Y6N5F [C2/m, No. 12] | PET-MAD-S 1.6 (machine-learned potential) | energy of formation: -2.17 eV/atom
β-CoGa, biaxially strained by -0.75% in the (111) plane | HSE06 | density of states within about 0.2 eV of the Fermi level: 0.267 states/eV per atom | mean Fermi velocity: 3.764 10⁵ m/s | energy relative to the unstrained cell: 1.447 meV/atom | mean in-plane stress, positive in tension: -2.856 GPa
Ta4Ru5Ag [C2/m, No. 12] | PET-MAD-S 1.6 (machine-learned potential) | shear modulus (Hill average): 93.75 GPa | Young's modulus (Hill average): 245.5 GPa | Poisson's ratio (Hill average): 0.309 | longitudinal speed of sound in a polycrystal: 4.901 km/s | transverse speed of sound in a polycrystal: 2.575 km/s | elastic Debye temperature: 342.4 K
LaTaN2O [Fmmm, No. 69], uniaxial [100] strain of +1.5% | HSE06 | mean electron mass: 0.36 m_e
Sc2Ni3MnGe4 [P-4m2, No. 115] | MACE-MPA-0 (machine-learned potential) (remark: without LO-TO splitting) | top optical phonon: 298 cm-1
Ti4Al2CN [P-31m, No. 162], at 15 GPa | PBEsol | volume: 12.2 Å³/atom
In2GeSTe2 [P3m1, No. 156] | optPBE-vdW | volume: 28.5 Å³/atom
Mn3IrRhSe8 [Cm, No. 8], at 1 GPa | PBEsol+DMFT (remark: not the ground state) | largest lasting moment of a d shell in the paramagnet: 4.224 μB | largest instantaneous moment of a d shell: 4.294 μB
powellite (calcium molybdate), biaxially strained by +1% in the (001) plane | LDA | calculated smallest direct gap: 3.339 eV; vs expt.: unstrained CaMoO4 (tetragonal scheelite, I41/a): band gap 3.79 eV (powder, UV-vis diffuse reflectance)
C4H9N7 [P21/m] | rVV10 | calculated smallest direct gap: 4.792 eV
TlCuTiTe3 [P21/m, No. 11] | PET-OMAD-S (machine-learned potential) | energy of formation: -0.45 eV/atom
Hg3ZnSTe3 [R3m, No. 160], +5.4% shear deformation between [11-20] and [0001] | r2SCANh (remark: doubtful: the cell may not be fully relaxed) | calculated smallest direct gap: 0.583 eV
Ba2HfNbSe6 [P4/mmm, No. 123] | MACE-MPA-0 (machine-learned potential) | energy of formation: -1.37 eV/atom
Ba5Se4Te [I4/m] | PET-OMat-S (machine-learned potential) | energy of formation: -1.99 eV/atom
Ca2Si3O8 [C2/m, No. 12] | PBEsol | mean electron mass: 0.48 m_e
MnPdSeS3 [Cm, No. 8] | SCAN+rVV10 | volume: 19.2 Å³/atom
CaH4O2Br2 [C2/m] | MACE-MPA-0 (machine-learned potential) (remark: without LO-TO splitting) | top optical phonon: 3453 cm-1
Ti5Al11 [P4mm, No. 99], uniaxial [110] strain of +3.6% | MACE-MPA-0 (machine-learned potential) | energy relative to the unstrained cell: 11.88 meV/atom | uniaxial stress, positive in tension: 6.320 GPa
Sc2CoAl [P4/mmm, No. 123], same cell size and shape as Sc2CoIn | HISS | calculated band gap: 0.00 eV
Ba2ZrSnO6 [P4/mmm, No. 123] | SevenNet-l3i5 (machine-learned potential) | bulk modulus: 146 GPa
InGa4PSb4 [I-4, No. 82], same cell size and shape as InAl4PSb4 | PBEsol+D3 (remark: doubtful: the gap is so narrow that the bands may be crossed or inverted) | calculated band gap: 0.07 eV
CoPdB2 [Pmc21, No. 26], same cell size and shape as CoNiB2 | r²SCAN | density of states within about 0.2 eV of the Fermi level: 0.484 states/eV per atom
C12H4Cl4S4 [P21/c, No. 14], at 2 GPa | LDA | hole mass (harmonic mean over directions): 4.978 m_e
Nb2Os3Sn2 [R3m, No. 160] | PET-OMat-S (machine-learned potential) | elastic constant C44: 78.81 GPa | Poisson's ratio (Hill average): 0.323 | longitudinal speed of sound in a polycrystal: 4.946 km/s | transverse speed of sound in a polycrystal: 2.529 km/s | elastic Debye temperature: 320.6 K
BaB6 (barium hexaboride) [Pm-3m, No. 221] | optB88-vdW | volume: 11.2 Å³/atom; vs expt.: volume 11.11 Å³/atom (diffraction)
Cd3Zn5Te8 [R3m, No. 160], at 3 GPa | r²SCAN | lattice constant a: 4.342 Å | lattice constant c: 86.01 Å | density: 5.979 g/cm³ | mean distance to the nearest neighbour: 2.640 Å | shortest distance from Te to its first shell of neighbours: 2.597 Å | longest distance from Te to its first shell of neighbours: 2.765 Å
Ti3PtSi4 [Pm, No. 6], uniaxial [001] strain of +1.5% | WC | calculated band gap: 0.00 eV
CdAlBr5 [Immm, No. 71] | HSE06 | density: 4.197 g/cm³ | mean distance to the nearest neighbour: 2.507 Å | lattice constant a: 4.979 Å | lattice constant b: 8.298 Å | lattice constant c: 10.32 Å | mean distance from the Br site to its first shell of neighbours: 2.496 Å
LiLaTe2 [R-3m, No. 166] | PBEsol | bulk modulus: 33 GPa
Fe3PtSi4 [R3, No. 146] | PET-OMat-S (machine-learned potential) | volume: 11.9 Å³/atom
AgCu2Bi4 [R-3m, No. 166], at 6 GPa | rMS-RPBEl | calculated band gap: 0.00 eV
CaHgPH [R-3m, No. 166] | MACE-MPA-0+D3(BJ) (machine-learned potential) | elastic constant C44: 37.78 GPa | Poisson's ratio (Hill average): 0.227 | longitudinal speed of sound in a polycrystal: 3.985 km/s | transverse speed of sound in a polycrystal: 2.367 km/s | elastic Debye temperature: 296.2 K